Computed values

BaCu₂GaGe (I4̄m2) by PET-MAD-S 1.6 (machine-learned potential) => atomic volume 21 A^3/atom
Ta₆GeSi₂ (P6̄2m) by PET-OMat-S (machine-learned potential) => atomic volume 17 A^3/atom
ordered Mg₀.₈Hg₀.₂O (I4/m) by TPSSh => atomic volume 11 A^3/atom
SrCu₂Sn₂ (C2/m), uniaxially strained by +1% along [001] by PET-MAD-S 1.6 (machine-learned potential) => atomic volume 22 A^3/atom
InGa4Sb5 (I-4) by r2SCAN+rVV10 => atomic volume 30 A^3/atom
CoPtNi (Imm2) by HSE06 hybrid DFT => atomic volume 13 A^3/atom
Mg₆GeO₈ (Fm3̄m), -3% isotropic strain within the (001) plane by DFT (PBEsol) => atomic volume 9 A^3/atom
Ta₆C₅ (C2/m), -2% isotropic strain within the (001) plane by r2SCAN+SOC => atomic volume 12 A^3/atom
wolframite-type MgMoO₄ by DFT-LDA => atomic volume 11 A^3/atom [experimental value: MgMoO4 (C2/m): volume 13.23 Å³/atom (293 K, diffraction)]
HfThBr₈ (I4̄m2) by HSE06 hybrid DFT => atomic volume 30 A^3/atom
ordered Cd₀.₅Hg₀.₅Se (Cm) by r2SCAN meta-GGA => atomic volume 29 A^3/atom
ZrTi₂Ru (P4mm) by DFT (PBEsol) => atomic volume 17 A^3/atom
B2 CoAl (Pm3̄m) by EAM (force field) => atomic volume 13 A^3/atom
MgCdSn₂P₄ (I4̄) by DFT (PBEsol) => atomic volume 25 A^3/atom
LiYPtSi (F-43m) by vdW-DF-cx => atomic volume 17 A^3/atom
BeCdGe₂As₄ (I4̄), uniaxially strained by -1% along [001] by r2SCAN meta-GGA => atomic volume 22 A^3/atom